Computed values

formula	space group	method	result	lab value
HfPoSe4	P2/m	r2SCAN with spin–orbit coupling	valence-band spin splitting 0.00 meV; spin-splitting parameter α of the valence band 0.00 eV Å; CB spin splitting 0.00 meV; conduction-band spin-splitting coefficient α 0.00 eV Å	-
Fe2Co4GaSi	#166	r2SCAN	colour parameter L* 84; CIELAB red-green coordinate a* -9; colour coordinate b* 5; chroma (C*_ab) 11	-
Ca3LaBi3	#198	r2SCAN+rVV10	modulus of elasticity in shear 25.3 GPa; elastic modulus (E) 63.4 GPa; Poisson ratio (ν) 0.25; mass per unit volume 6.47 g/cm³; hydrostatic bulk modulus 42.4 GPa; A_U 0.21	-
NiIr3	R-3m	r2SCAN	average spin moment per Ni atom including induced moments 0.70 Bohr magnetons	-
GdI4	#12	r2SCAN+rVV10	electron effective mass at 8° from the a axis 0.53 m0; electron effective mass at 8° from the normal to the ab plane 3.8 m0	-
K3AcNp2Se6	#12	r2SCAN+rVV10	electron effective mass at 16° from the normal to the ab plane 0.48 m0; b-axis electron effective mass 0.62 m0; electron effective mass at 16° from the a axis 0.85 m0	-
Na2BiInTe4	P2/m	r2SCAN+rVV10	density-of-states mass of conduction electrons 0.30 m0; effective density of states in the conduction band at 300 K 4.2e+18 cm⁻³; energy separation to the next conduction band 1.97 eV; hole effective mass m_p* 0.64 m0; DOS effective mass m*_DOS (holes) 1.6 m0; effective valence band density of states (300 K) 4.8e+19 cm⁻³	-
ZrN	#194	r2SCAN	K_0 259 GPa	ZrN (Fm-3m): bulk modulus = 216 GPa (single crystal, from measured single-crystal elastic constants)
Y2FeAlO6	#14	r2SCAN+U	K_0 203 GPa	-
Cs3RbOCl2	#71	r2SCAN+rVV10	mean Cs Bader volume 39.1 Å3; mean Rb Bader volume 27.4 Å3; mean O Bader volume 17.8 Å3; mean Cl Bader volume 41.7 Å3	-
HfZrTiPd4P4	#6	r2SCAN	interband ε_2 at 3 eV 14; interband ε_2 at 5 eV 8.4	-
Sc2Ni3Al9	C2/c	r2SCAN	electric field gradient (EFG) V_zz at scandium nuclei -0.61 ×10²¹ V/m²; EFG asymmetry (Sc) 0.76; magnitude of e²qQ/h at the Sc site 3.24 MHz; max. NQR freq. (Sc) 0.650 MHz	-
Pd3Se	Cmcm	r2SCAN	interband ε_2 at 3 eV 12; interband ε_2 at 5 eV 6.0	-
Ca2ZnMoN4	Pmn21	r2SCAN	density-of-states mass of conduction electrons 4.3 m0; effective density of states in the conduction band at 300 K 2.3e+20 cm⁻³; energy separation to the next conduction band 0.26 eV; hole effective mass m_p* 4.4 m0; DOS effective mass m*_DOS (holes) 6.6 m0; effective valence band density of states (300 K) 4.3e+20 cm⁻³	-
CaPd7Ge2	#139	r2SCAN	colour parameter L* 80; CIELAB red-green coordinate a* 1; colour coordinate b* 7; chroma (C*_ab) 7	-
Cu2MgAlS4	#121	r2SCAN	colour parameter L* 39; CIELAB red-green coordinate a* 1; colour coordinate b* -10; chroma (C*_ab) 10	-
Zr2Ti3Al	#190	r2SCAN	occupation n_4d per Zr atom 3.2; mean energy of the filled zirconium 4d states measured from the Fermi level -1.35 eV; occupation n_3d per Ti atom 2.9; mean energy of the filled titanium 3d states measured from the Fermi level -1.09 eV; occupation n_3p per Al atom 2.6; mean energy of the filled aluminum 3p states measured from the Fermi level -2.22 eV	-
SrCo3P2	#12	r2SCAN	intraband plasma frequency 1.74 eV; rms band velocity at the Fermi level 2.23 ×10⁵ m/s; ρ_0λ product 40.2 ×10⁻¹⁶ Ω m²; minimum plasma frequency 1.22 eV; largest intraband plasma frequency 2.33 eV; best-axis ρλ 23.0 ×10⁻¹⁶ Ω m²	-
BaCu2CoSe4	#40	r2SCAN	V/N 24.5 Å³ per atom	-
RbKCeF6	P-31c	r2SCAN	E_hull 75 meV/atom; atomisation energy per atom 4.77 eV/atom; mass per unit volume 3.20 g/cm³	-
Cr2Rh3	#139	r2SCAN	nearest-neighbour Cr–Rh distance 2.65 angstrom	-
Sn3SbTe2	#71	r2SCAN+rVV10	real dielectric function ε_1(633 nm) -23; imaginary part of the dielectric constant at a wavelength of 633 nm 35	-
Y4In5Ga2	#10	r2SCAN	smallest gallium–gallium separation d_min 2.56 angstrom; nearest-neighbour In–Ga distance 2.88 angstrom; nearest-neighbour Y–Ga distance 3.00 angstrom; smallest indium–indium separation d_min 3.10 angstrom	-
Sr4Pt2Cu	#166	r2SCAN	absorption cross section per unit volume of a small sphere in water from 400 to 700 nm 26 μm²/μm³; absorption cross section per unit volume of a small sphere in water from 700 to 1350 nm 9.4 μm²/μm³	-
Nb2Mn4Zn3C3	C2/c	r2SCAN	mean Nb Bader volume 14.3 Å3; mean Mn Bader volume 10.2 Å3; mean Zn Bader volume 15.1 Å3; mean C Bader volume 10.0 Å3	-
CaRh3GaSi	#187	r2SCAN	avg. Bader charge (Ca) 1.45 e; avg. Bader charge (Rh) -0.84 e; avg. Bader charge (Ga) 0.37 e; avg. Bader charge (Si) 0.70 e	-
Ce3PN5	#140	r2SCAN	occupation n_5d per Ce atom 1.4; normalized first moment of the occupied Ce 5d projected density of states about the VBM -3.97 eV; occupation n_4f per Ce atom 1.1; normalized first moment of the occupied Ce 4f projected density of states about the VBM -1.00 eV; occupation n_3p per P atom 1.1; normalized first moment of the occupied P 3p projected density of states about the VBM -6.30 eV	-
SrCaAl4	#216	r2SCAN	colour parameter L* 79; CIELAB red-green coordinate a* 8; colour coordinate b* -6; chroma (C*_ab) 10	-
MgCoGeO4	#74	r2SCAN+U	calculated smallest valence-to-conduction band separation at the same k-point 2.27 eV	-
Rb3ThF7	#8	r2SCAN	mean Rb Bader volume 26.2 Å3; mean Th Bader volume 18.0 Å3; mean F Bader volume 17.6 Å3	-
MnFeO4	P2/c	r2SCAN+U	46 component of the elastic stiffness tensor in Voigt notation 24.3 GPa	-
BaPbI4	#12	r2SCAN+rVV10	CBM effective mass 0.50 m0	-